PBEsol predicts that the (001) face of LaBi2Sb2 (space group Cmcm) (thickness t = 9.5 Å) has a workfunction of 3.93 eV. r2SCAN predicts that Br substituting for Te (next to 3 Sc) in Sc2GeSb2Te7 (space group P-3m1) (1 in 21) (remark: doubtful) has a net spin magnetic moment per cell of 1 μB and a maximum spin magnetic moment on a single atom of 0.205 μB. PBEsol predicts that a neutral Si-site vacancy (site 2 of 4) in Ge5Si4C (space group Imm2) (pure-element reservoirs, 50-atom supercell) has an E_form of 2.20 eV. r2SCAN+D3(BJ) predicts that α-PbO2-type TiO2 has a computed largest energy gap near the Fermi level of 3.072 eV and a computed highest occupied to lowest unoccupied eigenvalue gap of 3.072 eV. Measurements on TiO2 (Pbcn) find a band gap of 3.18 eV (powder, nanostructure, valence-loss EELS and UV-VIS diffuse reflectance). HSE06 predicts that N substituting for S in SrS2 (space group C2/c) (1 in 16) has a computed largest energy gap near the Fermi level of 1.762 eV, a computed highest occupied to lowest unoccupied eigenvalue gap of 1.762 eV, a net spin magnetic moment per cell of 1 μB and a maximum spin magnetic moment on a single atom of 0.473 μB. Experiment gives SrS2 (C2/c) a band gap of 2.47 eV (nanostructure, diffuse reflectance). HSE06 predicts that the (010) face of CdZnS2 (space group Cm) (thickness t = 5.9 Å) has a computed lowest direct bandgap of 3.029 eV. HSE06+D3(BJ) gives BiSbAs2Se2 (space group C2/m) a computed E_gap of 0.00 eV. LDA predicts that Ti2CrSi2 (space group P4/mbm) has a computed E_gap of 0.00 eV.